Simulation summary

At the PBEsol level, YNbN2S (P-6m2) (+1% uniaxial strain along [0001]) shows a volume of 14.6 Å³/atom.
At the LDA level, rhombohedral Ca₂P (R3̄m) shows a density of states within about 0.2 eV of the Fermi level of 0.639 states/eV per atom and a mean Fermi velocity of 2.838 10⁵ m/s.
According to LDA, MgSnO2 (P4mm) has a calculated band gap of 1.44 eV.
According to r2SCAN, orthorhombic TiSi₃O₈ (Cmmm) has a calculated band gap of 2.26 eV.
At the PBE level, O3-NaScO₂ (R3̄m) (under uniaxial strain of +2.4% in the [0001] direction) shows a calculated smallest direct gap of 4.626 eV.
According to PET-OMat-S (machine-learned potential), orthorhombic Ni₂Si (Pnma) has a volume of 11.0 Å³/atom. When it is measured, the volume is 10.92 Å³/atom (diffraction).
At the PET-MAD-S 1.6 (machine-learned potential) level, cubic Rh₂CdSn (Fm3̄m) (5 GPa) shows a volume of 15.9 Å³/atom.
At the WC level, Cs2CuSbBr6 (P4/mmm) shows a calculated band gap of 0.00 eV.
At the PBEsol level, baddeleyite-type HfO₂ (2.5 GPa) (remark: doubtful) shows a hole mass (harmonic mean over directions) of 3.050 m_e.
At the MACE-MPA-0 (machine-learned potential) level, orthorhombic FeB (Pnma) (under uniaxial strain of -1.2% in the [010] direction) shows a volume of 7.8 Å³/atom. In experiments on unstrained FeB (Pnma), the volume is 8.23 Å³/atom (300 K, diffraction).
At the PBE level, hexagonal Ti₂V₂AlN₃ (P6₃mc) shows a density of states within about 0.4 eV of the Fermi level of 0.571 states/eV per atom.
At the PBE level, a sheet of Au2Ga2S3Te shows a density of states within about 0.2 eV of the Fermi level of 0.218 states/eV per atom.
According to PBEsol, B2 MgAg ((111) plane strained biaxially by -1.5%) has a volume of 17.3 Å³/atom. In experiments on unstrained MgAg (Pm-3m), the volume is 18.16 Å³/atom (diffraction).
At the GFN1-xTB (tight binding) level, tetragonal In₅P₄Sb (I4̄m2) (under uniaxial strain of -1% in the [100] direction) shows a volume of 27.9 Å³/atom.
At the rev-vdW-DF2 level, orthorhombic AlB₂N₃ (Amm2) (1 GPa) shows a longest distance from Al to its first shell of neighbours of 1.809 Å and a change in volume of -2.529 %.
According to PBEsol, rhombohedral YFe₃ (R3̄m) (under uniaxial strain of +1.5% in the [0001] direction) has a volume of 14.3 Å³/atom.